{"compound": "TiGe3O8", "space_group": "P2/m", "system": "neutral O vacancy (site 4 of 4), 48-atom cell, from the pure elements", "method": "r2SCAN", "E_f [eV]": 5.35}
{"compound": "monoclinic Hf3MoS4Te2Se2", "space_group": "Cm, monoclinic", "method": "PET-MAD-S 1.6 (machine-learned potential)", "cell volume per atom [A^3/atom]": 24.5}
{"compound": "monoclinic Fe2Pt2Cu3Ni3", "space_group": "Pm, monoclinic", "method": "MACE-MPA-0 (machine-learned potential)", "transverse elastic wave velocity in the polycrystal [km s⁻¹]": 2.505, "Debye temperature derived from elastic moduli [K]": 357.2}
{"compound": "γ-Si3N4", "space_group": "Fd-3m", "system": "Rh substituting for Si (4-fold site), 4.17% Rh", "method": "PBEsol+DMFT", "largest persistent d-electron local moment in the paramagnet [μB]": 0.640, "largest instantaneous d-shell magnetic moment [μB]": 1.408}
{"compound": "trigonal Mg2SiO4", "space_group": "P-3m1, trigonal", "experiment": "Mg2SiO4 (Pnma): volume 10.37 Å³/atom (295 K, diffraction)", "method": "PBEsol", "cell volume per atom [A^3/atom]": 10.5}
{"compound": "tetragonal La4YAu5", "space_group": "P4/mmm, tetragonal", "method": "r2SCAN", "cell parameter a [angstrom]": 3.724, "lattice constant c [angstrom]": 18.77, "D_calc [g/cm^3]": 10.39, "avg. NN distance rNN [angstrom]": 3.207, "smallest interatomic separation [angstrom]": 3.099}
{"compound": "rhombohedral Sc5AgSeS7", "space_group": "R3m, rhombohedral", "method": "r2SCAN", "reciprocal of the direction-averaged inverse hole effective mass [m_0]": 0.893, "ΔH_mix relative to Sc5AgS8 (F-43m) and Sc5AgSe8 (F-43m) [meV per atom]": 1.719}
{"compound": "monoclinic BaAuSbTe3", "space_group": "P21/m, monoclinic", "method": "r2SCAN", "theoretical widest band gap in the vicinity of the Fermi level [eV]": 0.429, "theoretical gap between the highest occupied and lowest unoccupied levels [eV]": 0.429}
{"compound": "tetragonal Sc5SiSe4", "space_group": "I4/m, tetragonal", "system": "(100)-oriented surface, 12.8 Å thick", "method": "optB88-vdW", "WF [eV]": 3.39}
{"compound": "tetragonal NiFe", "space_group": "I41/amd, tetragonal", "system": "(110)-oriented surface, 9.9 Å thick", "method": "r2SCAN", "WF [eV]": 4.07}
{"compound": "tetragonal SrCa8Mg4", "space_group": "I4/mmm, tetragonal", "system": "Ba_Ca center (12-fold site), 12.5% Ba doping", "method": "r2SCAN", "N(E) within ~0.4 eV of EF [states/eV per atom]": 0.962}
{"compound": "6R-TaS2", "system": "Mo_Ta center (site 1 of 2), substituted fraction x = 1/8", "method": "BEEF-vdW", "remark": "doubtful: the cells may differ in a second way, such as a distortion that only some of them made, so their differences needn't come from the stated change", "N(E) within ~0.4 eV of EF [states/eV per atom]": 0.560}